Computed values

Calculations on YbTe [Fm-3m] with hybrid DFT (HSE06) yield a phonon thermal conductivity along a at 300 K from the BTE with HSE06 force constants of 6.97 W/m-K, a lattice thermal conductivity along the b axis at 300 K from the Boltzmann transport equation with HSE06 of 6.97 W/m-K, a c-axis lattice thermal conductivity at 300 K from the Boltzmann transport equation with HSE06 of 6.97 W/m-K, a phonon MFP at 50% of cumulative κ_L at 300 K from the HSE06 Boltzmann transport equation of 27.5 nm, a κ_L,avg (300 K, isotopically pure, BTE, HSE06) of 7.06 W/m-K and a τ_4ph⁻¹/τ_tot⁻¹ for heat-carrying phonons at T = 300 K (HSE06, Boltzmann equation) of 16.5 %. In experiments on it, the thermal conductivity is 2.01 W/(m K) (300 K, lattice part, approximate). With hybrid DFT (HSE06), we obtain for La₂BeO₄ [Pnma] a phonon thermal conductivity along a at 300 K from the BTE with HSE06 force constants of 2.98 W/m-K, a lattice thermal conductivity along the b axis at 300 K from the Boltzmann transport equation with HSE06 of 5.66 W/m-K, a c-axis lattice thermal conductivity at 300 K from the Boltzmann transport equation with HSE06 of 3.14 W/m-K, a phonon MFP at 50% of cumulative κ_L at 300 K from the HSE06 Boltzmann transport equation of 49.4 nm, a κ_L,avg (300 K, isotopically pure, BTE, HSE06) of 3.93 W/m-K and a τ_4ph⁻¹/τ_tot⁻¹ for heat-carrying phonons at T = 300 K (HSE06, Boltzmann equation) of 6.0 %. With hybrid DFT (HSE06), we obtain for GaP a phonon thermal conductivity along a at 300 K from the BTE with HSE06 force constants of 106.38 W/m-K, a lattice thermal conductivity along the b axis at 300 K from the Boltzmann transport equation with HSE06 of 106.38 W/m-K, a c-axis lattice thermal conductivity at 300 K from the Boltzmann transport equation with HSE06 of 106.38 W/m-K, a phonon MFP at 50% of cumulative κ_L at 300 K from the HSE06 Boltzmann transport equation of 798.1 nm, a κ_L,avg (300 K, isotopically pure, BTE, HSE06) of 118.26 W/m-K and a τ_4ph⁻¹/τ_tot⁻¹ for heat-carrying phonons at T = 300 K (HSE06, Boltzmann equation) of 15.4 %. As measured, it has a thermal conductivity of 77 W/(m K) (300 K, handbook value) and a thermal conductivity of 0.8 W/(cm K). With hybrid DFT (HSE06), we obtain for SnV₃O₉ [Cc] (remark: without scattering by spins) a phonon thermal conductivity along a at 300 K from the BTE with HSE06 force constants of 1.27 W/m-K, a lattice thermal conductivity along the b axis at 300 K from the Boltzmann transport equation with HSE06 of 1.17 W/m-K, a c-axis lattice thermal conductivity at 300 K from the Boltzmann transport equation with HSE06 of 1.16 W/m-K, a κ_L,avg (300 K, isotopically pure, BTE, HSE06) of 1.24 W/m-K and a largest eigenvalue of the κ_l tensor at 300 K (HSE06 + BTE) of 1.40 W/m-K.